When Ca₂BN₂Cl (R-3m, no. 166) is calculated with HSE06 hybrid DFT, the calculated electronic band gap is 4.2 eV. Experiment gives Ca2BN2Cl (Pnma) a band gap of 3.99 eV (powder, diffuse reflectance).
When YIr₃Ga₂ (P6/mmm, no. 191) is calculated with r2SCAN meta-GGA, the ΔH_f is -0.7 eV per atom.
We ran r2SCAN meta-GGA on CeHgN₂ (R-3m, no. 166) and found that its ΔH_f is -0.7 eV per atom.
We ran PBEsol, harmonic on Heusler SmAg₂In and found that its upper edge of the PBEsol phonon spectrum is 151 cm^-1, its most negative phonon frequency in PBEsol (negative denotes imaginary, 0 if there are no imaginary modes) is 0 cm^-1 and its lowest Γ-point optical phonon frequency (PBEsol, negative if imaginary) is 91 cm^-1.
When ZrNiSiH (P-6m2, no. 187) is calculated with DFT (PBEsol), the ΔH_f is -0.8 eV per atom.
When Sr₂PbSi₂ (Cmmm, no. 65) is calculated with r2SCAN, for the best-conducting or the mean polarisation (remark: above a zero of ε1 at 1.90 eV that is too damped to count), the ħω_p of the lowest plasmon (most conductive polarisation or polarisation average) is 12.44 eV.
When HfGeTe4 (Cmc21) is calculated with r2SCAN+rVV10 with independent particles and G0W0's gap, where absorption reaches 1 per μm (remark: by direct transitions alone, 0.36 eV above the indirect gap), the photon energy at which the absorption coefficient reaches 1 μm⁻¹ is 1.21 eV.
We ran HSE06 hybrid DFT on Hf₂SeS₃ (R-3m, no. 166) and found that its calculated direct band gap is 1.38 eV.
When InGaSe2 (R3m) is calculated with HSE06 hybrid DFT, the calculated electronic band gap is 1.3 eV.
We ran r2SCAN meta-GGA on LaTe2 (P4/nmm) and found that its mean atomic volume is 32 Å³/atom. In the lab, LaTe2 (P4/nmm) shows a volume of 31.74 Å³/atom (diffraction).
We ran HSE06 hybrid DFT on La4(BH4)2(BO3)3(OH) (C2) and found that its net magnetic moment μ is 0.0 Bohr magnetons per atom.
When Hf2NH (P3m1) is calculated with r2SCAN meta-GGA, the ΔH_f is -1.3 eV per atom.
When In₃I₂Cl (Cmcm, no. 63) is calculated with r2SCAN+rVV10, the hole effective mass in the heaviest direction is 1.28 mₑ, the separation ΔE between the top valence band and the next lower band at the hole band edge is 0.86 eV, the minimum interband spacing to the next-higher band over near-edge electron states is 0.36 eV, the smallest separation ΔE_min to the next band for near-edge hole states is 0.55 eV and the heavier-carrier mean m* is 0.32 mₑ.
When K₇Na₃Cl₁₀ (R-3m, no. 166) is calculated with r2SCAN meta-GGA (remark: without LO-TO splitting), the highest Γ-point phonon frequency is 223 cm^-1.
We ran r2SCAN+rVV10 on Hg₃AsSe₄Br (P6₃mc, no. 186) and found that its hole effective mass in the heaviest direction is 6.92 mₑ, its separation ΔE between the top valence band and the next lower band at the hole band edge is 0.66 eV, its minimum interband spacing to the next-higher band over near-edge electron states is 0.21 eV, its smallest separation ΔE_min to the next band for near-edge hole states is 0.24 eV, its energy separation between the CBM and the opposite-spin conduction band edge is 0.00 eV and its magnitude of the exchange splitting of the valence band edge is 0.00 eV.
We ran a learned potential on La₂Yb₂Sb₃ (I2₁3, no. 199) (pair: La Yb) and found that its energy cost of the most favorable two-atom site exchange (ML potential) is -0.29 eV and its energy above this structure of the most favorable alternative small-cell ordering from a machine-learned interatomic potential is -28 meV/atom.